{"compound": "SnGeSi6", "space_group": "C2", "system": "C2 order", "method": "DFT (PBEsol)", "calculated bandgap energy [eV]": 0.38}
{"compound": "vanadium selenide V2Se3", "space_group": "R-3c", "method": "PBEsol+DMFT", "remark": "not the ground state", "calculated bandgap energy [eV]": 0.00}
{"compound": "ZnPbSeTe", "space_group": "P3m1", "system": "on the lattice of ZnHgSeTe", "method": "PBE0", "calculated bandgap energy [eV]": 1.31}
{"compound": "molybdenum niobium vanadium selenide Mo2NbVSe8", "space_group": "Pmm2", "method": "HSE12s", "calculated bandgap energy [eV]": 0.00}
{"compound": "Ti4CoCu8Al3", "space_group": "P4/mmm", "method": "HSE06 hybrid DFT", "calculated bandgap energy [eV]": 0.00}
{"compound": "Li4Sn2S5O", "space_group": "Cm", "method": "r2SCAN meta-GGA", "calculated bandgap energy [eV]": 1.10}
{"compound": "magnesium tetraboride (MgB4)", "space_group": "Pnma", "system": "+3.6% biaxial strain in the (001) plane, other dimensions held", "method": "HSE06 hybrid DFT", "calculated bandgap energy [eV]": 0.54}
{"compound": "Ba2Au4Sn2SeS5Te2", "space_group": "P1", "system": "on the lattice of Ba2Ag4Sn2SeS5Te2", "method": "vdW-DF", "calculated bandgap energy [eV]": 0.48}
{"compound": "barium copper antimonide BaCuSb", "space_group": "P6_3/mmc", "method": "r²SCAN+rVV10", "calculated bandgap energy [eV]": 0.00}
{"compound": "C6H5I2N", "space_group": "P2_12_12_1", "method": "rVV10", "calculated bandgap energy [eV]": 2.57}
{"compound": "Pb2SnHg2Te5", "space_group": "R3m", "method": "N12", "calculated bandgap energy [eV]": 0.00}
{"compound": "Mg-Pd-Fe compound Mg5Pd4Fe", "space_group": "P4/mmm", "method": "HSE06 hybrid DFT", "calculated bandgap energy [eV]": 0.00}
{"compound": "mercury(I) sulfate (Hg2SO4)", "space_group": "P2/c", "system": "+1.2% biaxial strain in the (001) plane", "method": "DFT-LDA", "calculated bandgap energy [eV]": 1.72}
{"compound": "Ga-Sn-Bi compound GaSnBi", "space_group": "I4mm", "system": "+0.5% biaxial strain in the (100) plane", "method": "optB88-vdW", "calculated bandgap energy [eV]": 0.00}
{"compound": "lutetium chromium carbide Lu2Cr2C3", "space_group": "C2/m", "system": "-1.6% biaxial strain in the (100) plane", "method": "r2SCAN meta-GGA", "calculated bandgap energy [eV]": 0.00}
{"compound": "barium indium telluride Ba2InTe4", "space_group": "P2_1/m", "system": "+3% biaxial strain in the (001) plane", "method": "HSE06 hybrid DFT", "calculated bandgap energy [eV]": 0.00}
{"compound": "lead zirconium tin oxide Pb3ZrSn2O9", "space_group": "Cm", "method": "LAK", "calculated bandgap energy [eV]": 3.76}
{"compound": "CuPS3", "space_group": "P42/mnm", "method": "WC", "calculated bandgap energy [eV]": 1.16, "expt.": "band gap = 2.2 eV (298 K, UV-vis diffuse reflectance)"}
{"compound": "Zr-Fe-Mg compound Zr6FeMg5", "space_group": "Immm", "method": "HSE06 hybrid DFT", "calculated bandgap energy [eV]": 0.00}
{"compound": "C16H4Cl4N4", "space_group": "P-1", "system": "at 0.5 GPa", "method": "rVV10", "calculated bandgap energy [eV]": 1.52}
{"compound": "C4H12CuN2O4", "space_group": "P2_1/c", "system": "at 0.5 GPa", "method": "GW (G₀W₀@r²SCAN)", "calculated bandgap energy [eV]": 5.01}
{"compound": "Ba2Zn2GeSn", "space_group": "P-6m2", "system": "+3% uniaxial strain along [0001], other dimensions held", "method": "HSE06 hybrid DFT", "calculated bandgap energy [eV]": 0.00}
{"compound": "titanium molybdenum rhenium sulfide TiMoReS6", "space_group": "P3m1", "method": "rVV10", "calculated bandgap energy [eV]": 0.00}
{"compound": "scandium tin oxide Sc6Sn2O", "space_group": "P-3m1", "method": "BEEF-vdW", "calculated bandgap energy [eV]": 0.00}